Calculated properties

Compound; Symmetry; System; Theory; Remark; Result; measured
PtPdBr8; Imm2; -; PET-MAD-S 1.6 (machine-learned potential); -; "Hill-averaged shear modulus G_H 7.25 GPa; E_VRH 19.95 GPa; isotropic Poisson ratio (VRH) 0.377; polycrystalline P-wave velocity 2.540 km s⁻¹; isotropic aggregate V_S 1.129 km s⁻¹; Debye temperature derived from elastic moduli 125.7 K"; -
Hf2Ge2PI; P4mm, no. 99; on the lattice of Hf2Si2PI; PET-OMat-S (machine-learned potential); -; "Hill-averaged shear modulus G_H 54.86 GPa; E_VRH 137.8 GPa; elastic constant C11 209.1 GPa; elastic constant C12 82.21 GPa; elastic constant C13 67.72 GPa; elastic constant C33 87.44 GPa"; -
zirconium silicon sulfide; P4/nmm, no. 129; -; PBE+D3(BJ); doubtful; "Hill-averaged shear modulus G_H 97.98 GPa; E_VRH 238.2 GPa; elastic constant C11 273.4 GPa; elastic constant C12 82.02 GPa; elastic constant C13 79.48 GPa; elastic constant C33 231.2 GPa"; -
MoCuAl10; R-3; -; PET-OMat-S (machine-learned potential); -; "Hill-averaged shear modulus G_H 30.37 GPa; E_VRH 82.95 GPa; elastic constant C11 144.5 GPa; elastic constant C12 78.76 GPa; elastic constant C13 71.05 GPa; elastic constant C33 202.3 GPa"; -
AuCuSn2; P-3m1; -; PET-OMAD-S (machine-learned potential); -; "Hill-averaged shear modulus G_H 28.22 GPa; E_VRH 76.22 GPa; elastic constant C11 110.9 GPa; elastic constant C12 72.55 GPa; elastic constant C13 62.44 GPa; elastic constant C33 152.0 GPa"; -
zinc-blende gallium(III) arsenide; -; -; DFT (r2SCAN); -; "Hill-averaged shear modulus G_H 46.01 GPa; E_VRH 113.9 GPa; elastic constant C11 115.8 GPa; elastic constant C12 50.76 GPa; elastic constant C44 58.03 GPa"; shear modulus 46.6 GPa, Young's modulus 119 GPa (single crystal), C11 118.8 GPa (single crystal, 298 K, adiabatic), C12 53.72 GPa (β-ZnS type, single crystal, 298 K), C44 59.4 GPa (zinc blende)
W7Co; Im-3m; -; MACE-MPA-0 (machine-learned potential); -; "Hill-averaged shear modulus G_H 119.1 GPa; E_VRH 315.9 GPa; elastic constant C11 434.8 GPa; elastic constant C12 236.5 GPa; elastic constant C44 134.7 GPa; isotropic Poisson ratio (VRH) 0.326"; -
cadmium orthostannate; Fd-3m, no. 227; -; DFT (r2SCAN); -; "Hill-averaged shear modulus G_H 40.70 GPa; E_VRH 111.8 GPa; elastic constant C11 191.2 GPa; elastic constant C12 125.2 GPa; elastic constant C44 46.82 GPa"; -